Task: estimate the DFT (r2SCAN) result for TaWO5 (C2/c).
Answer: formation energy per atom -2.58 eV atom⁻¹

Task: estimate the hybrid DFT (HSE06) result for CoC6O2N6H8 (C2/m, no. 12).
Answer: calculated direct gap E_g^dir 4.21 eV

Q: What does r2SCAN+rVV10 give for SiTeS(30-1) (C2/m, no. 12) (remark: perhaps lowered by a distortion)?
A: The E_surf is 0.13 J/m².

Task: estimate the DFT (r2SCAN) result for Ti8AlC4 (I4/m, no. 87).
Answer: calculated density 4.36 g/cm3, decomposition energy (negative if stable) 34 meV/atom, cohesive energy (E_coh) 6.25 eV atom⁻¹ and total DOS at the Fermi energy 0.59 per eV per atom

Q: What does r2SCAN+U give for Mn2GaO2(BO3) (Pbam)?
A: The largest atomic magnetic moment is 4.20 μB, the spontaneous magnetization is 0.00 T and the energetic preference for ferromagnetism over the lowest-lying alternative ordering is -37.1 meV per magnetic atom.

Task: estimate the DFT (r2SCAN) result for KTlSiSe3 (C2/m, no. 12).
Answer: volume 30.8 Å^3/atom

Task: estimate the DFT (r2SCAN) result for Sc5O6 (C2/m, no. 12).
Answer: modulus of rigidity (G) 105.8 GPa and tensile modulus 262 GPa

Q: What does hybrid DFT (HSE06) give for Rb2Sr(CO3)2 (R-3m, no. 166)?
A: The calculated direct gap E_g^dir is 5.95 eV.

Q: What does DFT (r2SCAN) give for SrV2O5(111) (Pmmn, no. 59)?
A: The E_surf is 0.84 J/m².

Q: What does r2SCAN+rVV10 give for YSb3S6 (P21/m, no. 11)?
A: The calculated density is 4.40 g/cm3, the decomposition energy (negative if stable) is 4 meV/atom and the cohesive energy (E_coh) is 3.96 eV atom⁻¹.

Experimentally, Ba2ScSbO6 (Fm-3m) has a band gap of 4.2 eV (powder, diffuse reflectance).
Task: estimate the hybrid DFT (HSE06) result for Ba2ScSbO6 (Fm-3m, no. 225).
Answer: calculated direct gap E_g^dir 5.49 eV

Q: What does DFT (r2SCAN) give for the (11-20) surface of Hf6RuGa2 (P-62m)?
A: The E_surf is 1.90 J/m².